Task: estimate the PET-OMat-S (machine-learned potential) result for NbRuSi2 in P4/nmm.
Answer: atomic volume 15.2 A^3/atom

Q: What does MACE-MPA-0 (machine-learned potential) give for La2In2SiGe3 in P3m1?
A: The atomic volume is 24.9 A^3/atom.

Task: estimate the PET-OMat-S (machine-learned potential) result for BaGa2Te4 in Cccm.
Answer: atomic volume 36.9 A^3/atom

Task: estimate the sX-LDA result for IrPt2Al2 in P-3m1 (at a pressure of 10 GPa).
Answer: atomic volume 13.8 A^3/atom

Task: estimate the r²SCAN result for Cd3ZnTe4 in Amm2 (-3% [100] uniaxial strain).
Answer: atomic volume 33.1 A^3/atom

Task: estimate the GGA-PBEsol result for Ca3NAs in P63/mmc.
Answer: atomic volume 21.4 A^3/atom
Experimentally, Ca3NAs (Pnma) has a volume of 21.54 Å³/atom (diffraction).

Task: estimate the PET-OMAD-S (machine-learned potential) result for quartz-type germanium oxide.
Answer: atomic volume 13.6 A^3/atom
As measured, GeO2 (P3221) has a volume of 13.53 Å³/atom (diffraction).

Q: What does WC give for Mg3HgTe4 in P-43m?
A: The atomic volume is 33.7 A^3/atom.

Q: What does GGA-PBEsol give for In3B2P3As2 in Imm2?
A: The atomic volume is 20.0 A^3/atom.

Q: What does PET-OMAD-S+D3(BJ) (machine-learned potential) give for MgIn2SnO6 in R3 (+1% [1-100] uniaxial strain)?
A: The atomic volume is 11.8 A^3/atom.

Task: estimate the GGA-PBEsol result for SnS2 in P21.
Answer: atomic volume 28.3 A^3/atom

Task: estimate the optPBE-vdW result for CaRu2SiGe in I4mm.
Answer: atomic volume 17.8 A^3/atom

Task: estimate the GGA-PBEsol result for Pb3STe2 in P-3m1.
Answer: atomic volume 30.6 A^3/atom

Q: What does LDA give for Rb2Pb2S3 in C2/m?
A: The atomic volume is 29.8 A^3/atom.

Q: What does GGA-PBEsol give for LaGaSe2 in Pm?
A: The atomic volume is 23.9 A^3/atom.

Task: estimate the PET-OMAD-S (machine-learned potential) result for Li6YLuSb4 in C2/m.
Answer: atomic volume 20.4 A^3/atom